At the r2SCAN meta-GGA level, Hf2InN in P6_3/mmc, no. 194 shows a crystallographic density Dx of 12.05 g/cm^3, a formation energy ΔEcp relative to the most competing phases of -27 meV/atom, an E_coh of 6.11 eV/atom and a density of states at the Fermi energy of 0.36 per eV per atom.
At the DFT (PBEsol) level, the (10-11) surface of Hf5Si3N in P6_3/mcm, no. 193 shows a surface energy per unit area of 2.3 J/m².
At the HSE06 hybrid DFT level, Hg2CdSe2S in P3m1, no. 156 shows a calculated bandgap energy of 0.3 eV.
At the r2SCAN meta-GGA level, Ag3TaTe4 in P-43m shows an E_f of -0.3 eV/atom.
According to r2SCAN+rVV10, the (1 2 0) surface of ordered Hg0.2Cd0.8Te in I-4, no. 82 has an ionisation potential from a semi-local functional of 5.42 eV and an electron affinity (semilocal DFT) of 4.59 eV.
According to r2SCAN+rVV10, a neutral Zn vacancy in Ca2AgZn3 in Cm (Zn-rich) has a formation enthalpy of 1.0 eV.
At the BEEF-vdW, on RPBE's structures level, the (110) surface of ScCoNiSn in F-43m shows an energy of adsorption Ead of hydrogen at the BEEF-vdW level of -0.70 eV, a CH3 adsorption energy (BEEF-vdW) of 0.32 eV and a hydrogen adsorption energy minus CH3 adsorption energy calculated with the BEEF-vdW functional of -1.02 eV.
At the DFT (PBEsol) level, the (1 1 0) surface of antiperovskite Sc3AlC shows a workfunction of 2.6 eV.
At the r2SCAN meta-GGA level, Ti12Ga8ON3 in R32, no. 155 (no spin) shows a crystallographic density Dx of 6.20 g/cm^3, an E_coh of 5.10 eV/atom and a density of states at the Fermi energy of 0.449 per eV per atom.
At the r2SCAN+rVV10 level, La3Cr2N6 in I4/mmm shows a crystallographic density Dx of 6.82 g/cm^3, a formation energy ΔEcp relative to the most competing phases of 109 meV/atom, an E_coh of 5.71 eV/atom and a density of states at the Fermi energy of 0.36 per eV per atom.
At the r2SCAN+U level, TiV2O4 in P-1, no. 2 shows a calculated direct band gap of 0.72 eV.
At the r2SCAN meta-GGA level, BaPd2In3 in P6/mmm, no. 191 shows an E_f of -0.6 eV/atom.
At the r2SCAN meta-GGA level, Sc9Al3N2 in P-3m1 shows a crystallographic density Dx of 3.29 g/cm^3, a formation energy ΔEcp relative to the most competing phases of 35 meV/atom, an E_coh of 4.95 eV/atom and a density of states at the Fermi energy of 0.76 per eV per atom.
According to r2SCAN+rVV10, the (1 0 1) surface of In4Sb2S9 in P2_1/m, no. 11 has an electron affinity (semilocal DFT) of 3.67 eV and an ionisation potential from a semi-local functional of 5.44 eV.
According to r2SCAN meta-GGA, SmPt3Cu2 in P6/mmm, no. 191 has a G-modulus of 74 GPa and a Young modulus of 195 GPa.
In experiments on GaO(OH) (Pnma), the volume is 8.19 Å³/atom (diffraction). According to r2SCAN+rVV10, beta-GaO(OH) in Pmn2_1, no. 31 has an atomic volume of 8 Å³/atom.